Simulation summary

- Ba4Zn in I4/m: r2SCAN ρ 4.003 g/cc, mean nearest-neighbor separation 3.504 angstrom, a-axis lattice constant 11.00 angstrom, lattice constant c 4.213 angstrom, avg. NN distance at the Ba site (2 neighbors) 3.504 angstrom
- chalcopyrite CdSnAs2 in I-42d: r2SCAN ρ 5.569 g/cc, mean nearest-neighbor separation 2.634 angstrom, a-axis lattice constant 6.146 angstrom, lattice constant c 12.03 angstrom, Sn–neighbour distance averaged over the 4 closest atoms 2.626 angstrom; vs measured: density = 5.72 g/cm³ (chalcopyrite), a = 6.093, c = 11.936 Å (chalcopyrite, 300 K)
- Ga3PO7 in R3m: r2SCAN ρ 4.812 g/cc, mean nearest-neighbor separation 1.712 angstrom, a-axis lattice constant 7.903 angstrom, lattice constant c 6.739 angstrom, Ga–neighbour distance averaged over the 5 closest atoms 1.932 angstrom; vs measured: density = 4.843 g/cm³ (trigonal, calculated from X-ray cell), a = 7.897, c = 6.757 Å (single crystal, 293 K, single-crystal X-ray diffraction)
- NbO-type MoN: r2SCAN ρ 7.982 g/cc, mean nearest-neighbor separation 2.047 angstrom, a-axis lattice constant 4.094 angstrom, avg. NN distance at the Mo site (4 neighbors) 2.047 angstrom; vs measured: MoN (hexagonal): density = 9.18 g/cm³ (theoretical density)
- CdLiRbTe₂ in I4̄m2: r2SCAN ρ 4.663 g/cc, mean nearest-neighbor separation 3.071 angstrom, a-axis lattice constant 4.605 angstrom, lattice constant c 15.45 angstrom, avg. NN distance at the Te site (4 neighbors) 2.862 angstrom
- PbGa₂HgBr₄ in C2/m: r2SCAN ρ 5.772 g/cc, mean nearest-neighbor separation 2.992 angstrom, a-axis lattice constant 13.16 angstrom, b-axis length 4.352 angstrom, lattice constant c 9.339 angstrom, β angle of the conventional unit cell 111.2 °
- Ti7Ge in Pm-3: PBEsol ρ 5.248 g/cc, mean nearest-neighbor separation 2.593 angstrom, a-axis lattice constant 5.053 angstrom, Ti-site bond distance averaged over the first neighbor shell 2.922 angstrom
- MgCdSeS in P1: r2SCAN ρ 4.119 g/cc, mean nearest-neighbor separation 2.509 angstrom, a-axis lattice constant 4.002 angstrom, b-axis length 6.455 angstrom, lattice constant c 7.968 angstrom, S–neighbour distance averaged over the 4 closest atoms 2.508 angstrom